[PBEsol+D3(BJ)] CsCaBrCl2 [P4/mbm]: volume = 29.9 Å³ per atom
[PET-OMat-S (machine-learned potential)] LaZr5Al4 [P4/mmm]: minimum optical phonon frequency ω_min at the Γ point (imaginary modes negative) = 45.53 cm^-1
[TM] CoAu2AgIn [P3m1] (remark: doubtful: it includes the strain energy of another functional's geometry): enthalpy of formation = 0.18 eV per atom
[BEEF-vdW] HfZrMoIr [F-43m]: elastic constant C44 = 71.20 GPa, direction-averaged Drude plasma frequency = 5.237 eV, (ρλ)_avg over directions = 8.772 10⁻¹⁶ Ω m², Hill-averaged Poisson ratio = 0.302, polycrystalline longitudinal elastic wave velocity v_l = 4.764 km/s, speed of sound (shear waves, polycrystal) = 2.536 km/s
[PBEsol] chalcopyrite ZnGeP2 [I-42d], +1% biaxial strain in the (110) plane (remark: doubtful): relative permittivity ε_r (electronic contribution, averaged over directions) = 12.45, polarization-averaged long-wavelength refractive index = 3.529; vs experimental value: unstrained ZnGeP2 (chalcopyrite, I-42d): electronic permittivity 10.07, refractive index 3.1 (mid-infrared)
[r²SCAN] Cd2SnTe2Se2 [P2], at p = 6 GPa: lattice parameter a = 5.872 Å, lattice constant b = 5.755 Å, cell length c = 5.873 Å, density = 6.332 g/cc, nearest-neighbor distance averaged over all atoms = 2.609 Å, Cd-site bond length averaged over the 4 nearest neighbours = 2.670 Å
[PBEsol] Pd3Pt2AuIn6 [Immm]: density = 12.55 g/cc, nearest-neighbor distance averaged over all atoms = 2.807 Å, lattice parameter a = 4.614 Å, lattice constant b = 6.649 Å, cell length c = 13.76 Å, avg. distance from Pt to its 8 NNs = 2.816 Å
[DD-RSH-CAM] Ga5AlN6 [P3m1]: theoretical band gap = 3.86 eV
[HSE06] CaTi2Se5 [C2] (remark: doubtful): theoretical band gap = 0.54 eV
[SevenNet-l3i5+D3(BJ) (machine-learned potential)] In2Ga4PAs5 [Pmm2], -1.2% [001] uniaxial strain: minimum optical phonon frequency ω_min at the Γ point (imaginary modes negative) = 48.00 cm^-1
[LDA (VWN)] AlB2-type VB2, [0001]–[1-100] shear strain: +4.5%: density of states within about 0.2 eV of the Fermi energy = 0.410 states/eV per atom, Fermi velocity averaged over the Fermi surface = 4.859 10⁵ m/s
[MACE-MPA-0 (machine-learned potential)] AgInTe2 [R3m]: bulk modulus = 34 GPa; vs experimental value: AgInTe2 (I-42d): bulk modulus 34.01 GPa (powder)